Simulation summary

cubic Sr3InO [Pm-3m, cubic] ((001) plane strained biaxially by +2%, remaining dimensions unchanged) was studied in HSE06, where its lowest optical phonon at the zone centre (negative if imaginary) equals 72.87 cm⁻¹. hexagonal AgCu2Pt [P-6m2, hexagonal] was studied in optB88-vdW (remark: doubtful: it includes the strain energy of another functional's geometry), where its formation energy equals 0.02 eV per atom. rhombohedral Ta2V3Ni [R-3m, rhombohedral] was studied in HSE03+SOC, where its calculated band gap equals 0.00 eV. Within PET-OMAD-S (machine-learned potential), La2CuAuZn4SnGe [Amm2] is found to have a formation energy of -0.50 eV per atom. tetragonal RuNiCuAl3 [P4mm, tetragonal] was studied in MACE-MPA-0 (machine-learned potential), where its bulk modulus equals 159 GPa. B27 TiSi was studied in PBEsol+DMFT, where its largest lasting moment of a d shell in the paramagnet equals 0.039 μB, its largest instantaneous moment of a d shell equals 1.638 μB and its mass enhancement of the quasiparticles equals 1.137. Within r2SCAN, orthorhombic ZrSc2Pt3Pd3In3 [Imm2, orthorhombic] (biaxial ε∥ = -2%, (100) plane) is found to have a volume of 17.3 Å³ per atom. rhombohedral Cd3ZnO4 [R3m, rhombohedral] was studied in PBE0+SOC, where its calculated smallest direct gap equals 1.776 eV. As measured, Cd3ZnO4 (alloy, Fm-3m) has an optical gap of 2.8 eV. Within HSE06, InVO4-V (remark: doubtful: it includes the strain energy of another functional's geometry) is found to have an energy relative to the Cmcm structure of 97.47 meV/atom. L12 TiPd3 [Pm-3m] (+1% biaxial strain in the (001) plane) was studied in HSE06 (remark: without LO-TO splitting), where its highest zone-center phonon equals 217 cm⁻¹. Within r2SCAN, MgBePb2As4 [I-4] (remark: doubtful: the gap is so narrow that the bands may be crossed or inverted) is found to have a calculated band gap of 0.06 eV. wurtzite CdS (biaxial ε∥ = +4.5%, (0001) plane) was studied in PBEsol+D3, where its energy relative to the unstrained cell equals 26.95 meV/atom and its mean in-plane stress, positive in tension equals 3.834 GPa. Within HISS, rhombohedral Mg2IrCu3 [R-3m, rhombohedral] is found to have a volume of 14.7 Å³ per atom. Within MGGAC, rhombohedral MgZnSe2 [R3m, rhombohedral] (external pressure of 6 GPa) is found to have a calculated band gap of 3.43 eV. Within r2SCAN, orthorhombic YNiC2 [Amm2, orthorhombic] is found to have a bulk modulus of 166 GPa. Within r2SCAN, VGaO3 [R-3] (on the lattice of VAlO3) is found to have a density of states within about 0.2 eV of the Fermi level of 0.185 states/eV per atom, a spin polarisation near the Fermi level of 100 % and a largest spin moment on one atom of 1.587 μB. tetragonal Co2PdPt5 [I4/mmm, tetragonal] was studied in PBEsol, where its magnetic moment equals 0.72 μB per atom. Within LDA, tetragonal Tl2NiBr5 [I4mm, tetragonal] is found to have a magnetic moment of 0.12 μB per atom. orthorhombic In4As3Sb [Pmm2, orthorhombic] was studied in r2SCAN, where its lowest optical phonon at the zone centre (negative if imaginary) equals 43.46 cm⁻¹. cubic SrYAl4 [F-43m, cubic] was studied in r2SCAN+D3(BJ), where its volume equals 21.3 Å³ per atom. CuSiP2 [P-4m2] was studied in PET-OMat-S (machine-learned potential), where its formation energy equals -0.17 eV per atom. tetragonal Al5PAs4 [I-4, tetragonal] was studied in evGW0@PBEsol, where its calculated smallest direct gap equals 2.489 eV. rhombohedral Al2ZnGeO6 [R3, rhombohedral] was studied in HSE06, where its lowest optical phonon at the zone centre (negative if imaginary) equals 137.3 cm⁻¹. cubic Mg2TiSe4 [Fd-3m, cubic] (external pressure of 1.5 GPa) was studied in LDA (remark: without LO-TO splitting), where its highest zone-center phonon equals 348 cm⁻¹.